First-principles data

At the LAK level, NbVTi₂O₈ (space group C222, #21) shows a net moment of 0.2 μB per atom.

According to r2SCAN, DyLi2Pb (space group Fm-3m) (on the lattice of DyPd2Pb) has a net moment of 1.1 μB per atom.

According to r2SCAN, B2 RuGa has a volume of 13 Å³ per atom. When it is measured, the volume is 13.64 Å³/atom (diffraction).

At the r2SCAN level, hexagonal close-packed Ti (+2.25% shear strain between [0001] and [11-20]) shows a mean distance to the nearest neighbour of 2.847 Å, a shortest distance from Ti to its first shell of neighbours of 2.847 Å and a longest distance from Ti to its first shell of neighbours of 2.935 Å.